Calculated properties

[DFT (r2SCAN)] In3GaAlP2As3 (Cm): volume per atom = 24.9 Å³ per atom
[PET-OMAD-S (machine-learned potential)] TlCl (Fm-3m): volume per atom = 31.7 Å³ per atom [measured: TlCl (Pm-3m): volume = 29.68 Å³/atom (diffraction)]
[PET-OMat-S (machine-learned potential)] ZrNbN2 (zirconium niobium nitride) (P-6m2): volume per atom = 11.5 Å³ per atom
[DFT (PBE)] Zn3GeO4 (R3m): volume per atom = 12.8 Å³ per atom
[PET-MAD-S 1.6 (machine-learned potential)] NbMoAs2 (niobium molybdenum arsenide) (P21/m): volume per atom = 17.2 Å³ per atom
[PET-OMat-S (machine-learned potential)] HfNbO4 (hafnium niobium oxide) (P4/mmm): volume per atom = 10.8 Å³ per atom
[DFT (PBEsol)] Mg3Sn intermetallic (Cmmm): volume per atom = 22.7 Å³ per atom
[MACE-MPA-0 (machine-learned potential)] beta-NiMn: volume per atom = 12.6 Å³ per atom [measured: volume = 13.23 Å³/atom (diffraction)]
[PET-OMat-S (machine-learned potential)] Y2Sc3N5 (I4/mmm): volume per atom = 12.9 Å³ per atom
[rev-vdW-DF2] ZnCd4HgS6 (Pm): volume per atom = 25.0 Å³ per atom
[SevenNet-0 (machine-learned potential)] BaTeO4 (I41/a): volume per atom = 17.9 Å³ per atom [measured: BaTeO4 (P21/c): volume = 16.71 Å³/atom (295 K, diffraction)]
[DFT (PBEsol)] rock-salt ScN: volume per atom = 11.1 Å³ per atom [measured: volume = 10.94 Å³/atom (diffraction)]